DFT results

Task: estimate the PET-MAD-S 1.6 (machine-learned potential) result for NbTiIr4 (space group F-43m).
Answer: frequency of the lowest Γ-point optical mode (negative values denote imaginary frequencies) -116.0 cm^-1

Q: What does CHGNet 0.3.0 (machine-learned potential) give for table salt?
A: The volume is 23.1 Å3/atom.
Measurements on NaCl (Fm-3m) find a volume of 21.99 Å³/atom (293 K, diffraction).

Task: estimate the GGA-PBEsol result for a two-dimensional (2D) nanosheet of ordered In₀.₇₅Ga₀.₂₅S (remark: doubtful).
Answer: CBM depth below vacuum 4.53 eV

Task: estimate the PBEsol+D3(BJ) result for ordered GaTe₀.₂₅Se₀.₇₅ (space group #156) (under an applied pressure of 2 GPa).
Answer: calculated smallest direct gap 0.441 eV

Task: estimate the PBE+U result for K2FeF5 (space group C2/m).
Answer: unit-cell edge length a 13.26 angstrom, cell length b 5.823 angstrom, c-axis lattice parameter 7.454 angstrom and angle β between the conventional lattice vectors a and c 118.0 deg
As measured, it has a = 13.092, b = 5.731, c = 7.311 Å (powder diffraction, on the paper's own axes).

Task: estimate the PET-MAD-S 1.6 (machine-learned potential) result for Ba₂ZrTiO₆ (space group #99) ((001) in-plane biaxial strain of -1.5%).
Answer: strain energy 6.384 meV/atom and direction-averaged in-plane stress σip (positive for tension) -4.981 GPa

Task: estimate the GGA-PBEsol result for Ta₂WCo₉ (space group #160) (+0.75% uniaxial deformation along [0001]).
Answer: calculated electronic band gap 0.00 eV

Task: estimate the GLLB-SC result for KSrHfBiO₆ (space group #216) ((111) in-plane biaxial strain of +1.5%) (remark: doubtful).
Answer: harmonic mean of the directional hole effective masses 1.958 m₀

Q: What does RPBE+U give for LaGd3O6 (space group P3m1)?
A: The harmonic mean of the directional hole effective masses is 1.152 m₀ and the largest on-site spin moment is 6.835 μ_B.

Task: estimate the rSCAN result for Sr₂ZrTiO₆ (space group #123) (remark: doubtful: it includes the strain energy of another functional's geometry).
Answer: E_form -3.53 eV/atom

Task: estimate the GGA-PBE result for aluminum (-1% uniaxial deformation along [111]).
Answer: volume 16.4 Å3/atom
In experiments on unstrained Al (Fm-3m), the volume is 16.41 Å³/atom (diffraction).

Task: estimate the PET-MAD-S 1.6 (machine-learned potential) result for Ga₂AlInO₆ (space group #146) (under an applied pressure of 2 GPa).
Answer: volume 9.9 Å3/atom

Q: What does GGA-PBEsol give for InBAsSb (space group Pmm2)?
A: The density of states N(E) averaged over approximately EF ± 0.2 eV is 0.474 states/eV per atom and the average Fermi velocity is 6.707 10⁵ m/s.

Q: What does GGA-PBEsol give for Ba₂ScNbO₆ (space group #123) (remark: doubtful)?
A: The harmonic mean of the directional hole effective masses is 1.652 m₀.

Task: estimate the rigid-ion Morse (force field) result for stishovite (silicon dioxide) (space group #136).
Answer: C44 129.3 GPa, VRH Poisson's ratio 0.291, polycrystalline longitudinal sound velocity 11.09 km s⁻¹, vt (polycrystal) 6.024 km s⁻¹ and Debye temperature from elastic constants 986.3 K
Measurements on SiO2 (P42/mnm) find a C44 of 252 GPa (stishovite (rutile structure), 298 K), a Poisson's ratio of 0.217 (single crystal, Hill average of measured single-crystal constants), a longitudinal speed of sound of 11.92 km/s (stishovite, 300 K), a transverse speed of sound of 7.16 km/s (stishovite, 300 K) and a Debye temperature of 1217 K (stishovite, 298 K, from elastic constants, from room-temperature elastic moduli).

Q: What does DFT-LDA give for ZrWC (space group #6) (remark: doubtful: it includes the strain energy of another functional's geometry)?
A: The E_form is -0.02 eV/atom.

Task: estimate the HSE06+D3(BJ)-ATM result for ScZnAlO₄ (space group #160).
Answer: calculated electronic band gap 5.10 eV

Task: estimate the r²SCAN result for Si₈C₅Ge₃ (space group #6) (under an applied pressure of 5 GPa).
Answer: unit-cell edge length a 6.462 angstrom, cell length b 2.936 angstrom, c-axis lattice parameter 11.13 angstrom, density ρ 4.019 g/cm³, mean nearest-neighbour distance 1.893 angstrom and shortest Si nearest-neighbour distance 1.835 angstrom

Task: estimate the GGA-PBEsol result for BaSrNiAsO₆ (space group #216) ([001] axis strained by +3%, remaining dimensions unchanged) (remark: doubtful).
Answer: density of states N(E) averaged over approximately EF ± 0.2 eV 0.469 states/eV per atom

Task: estimate the GGA-PBEsol result for CaCd₂P₂ (space group #164) ([112̄0] axis strained by +1.6%, remaining dimensions unchanged) (remark: without LO-TO splitting).
Answer: ω_max(Γ) 251 cm^-1

Q: What does GGA-PBE give for YSc4N5 (space group Immm)?
A: The longest Sc bond length in the first coordination shell is 2.338 angstrom.

Task: estimate the HSE result for ordered Zr₀.₂₅Ti₀.₇₅O₂ (space group #8) (under an applied pressure of 20 GPa).
Answer: calculated electronic band gap 3.94 eV

Task: estimate the GLLB-SC result for Ba₃ZrTi₂O₉ (space group #25).
Answer: electron band mass 1.09 m₀

Task: estimate the GGA-PBEsol result for terbium mononitride (space group #225) (+1.6% uniaxial deformation along [111]).
Answer: average Fermi velocity 0.659 10⁵ m/s and largest on-site spin moment 6.016 μ_B
As measured, unstrained TbN (Fm-3m) has an ordered moment of 7 μB (powder, for Tb, neutron diffraction).